When CsKSb3 (space group Fmmm) is calculated with DFT-r2SCAN, the lattice parameter a is 9.250 Å, the b is 10.92 Å and the lattice constant c is 17.71 Å.
We ran r2SCAN+D3(BJ) on a freestanding sheet of MgTe (space group R3̄m) (1 layer) and found that its ionization potential is 6.3 eV.
We ran DFT-r2SCAN on Ba3Cr2S6 (space group R-3c) (remark: not the ground state) and found that its lattice parameter a is 11.89 Å and its lattice constant c is 12.89 Å.
We ran DFT-r2SCAN on V2WSi5Ge (space group C2) and found that its theoretical bandgap energy is 0.0 eV.
When the Cu_Nb defect (site 2 of 2) in NbIr (space group Pmma) (1 in 12) is calculated with DFT (LDA), the electronic DOS in a window of about ±0.4 eV centered on the Fermi energy is 0.786 states/eV per atom.
When Zr2Se3Te (space group Cc) is calculated with HSE06+D3, the theoretical smallest direct gap is 0.563 eV.
When the V_Al⁰ defect in Ti₃Cu₂Al (space group P4/mmm) (24-atom cell, from the pure elements) is calculated with DFT-HSE06 (remark: doubtful: it includes the strain energy of another functional's geometry), the E_f is 3.7 eV.
We ran MACE-MPA-0 (machine-learned potential) on the P_N defect (site 2 of 2) in CdSiN₂ (space group Pna2₁) (1 in 16) and found that its ΔE_sub is 2.3 eV.
We ran PET-OMAD-S (machine-learned potential) on Pt8CuAg3Ga4 (space group Immm) and found that its enthalpy of formation is -0.4 eV per atom.
When a (100) slab of NiZrGeAs (space group P4/nmm) (5.6 Å film) is calculated with r2SCAN+rVV10, the specific surface energy is 2.0 J/m².
We ran r2SCAN+D3(BJ) on the S_O defect in Sr₅Bi₂O₂ (space group P4/mmm) (1 in 8) and found that its ΔE_sub is 1.7 eV.
As measured, WTe2 (1T' monolayer, Pmn21) has a band gap of 0.06 eV (monolayer, film, ARPES). When 2H-WTe₂ is calculated with MN15, the theoretical maximum gap around the Fermi energy is 2.542 eV and the theoretical energy gap between occupied and unoccupied states is 2.542 eV.
When Zr2Sc16As6P9S3 (space group P1) (far pair) is calculated with vdW-DF-cx (remark: doubtful: it includes the strain energy of another functional's geometry), the binding energy Eb of the defect pair (negative for attraction) is -0.087 eV.
In the lab, MgZn3O4 (alloy, P63mc) shows a band gap of 3.83 eV (film, optical absorption). We ran BEEF-vdW on the N_O defect (site 1 of 4) in MgZn₃O₄ (space group Pmc2₁) (6.25% N) and found that its theoretical maximum gap around the Fermi energy is 0.872 eV and its theoretical energy gap between occupied and unoccupied states is 0.120 eV.
We ran DFT-HSE06 on the V_Al⁰ defect (site 1 of 2) in GaAl₃N₄ (space group I4̄2m) (40-atom cell, from the pure elements) (remark: doubtful: it includes the strain energy of another functional's geometry) and found that its E_f is 9.8 eV.
When a (112̄0) slab of CdGaSbTe (space group R3m) (8.8 Å film) is calculated with DFT-r2SCAN, the specific surface energy is 0.4 J/m².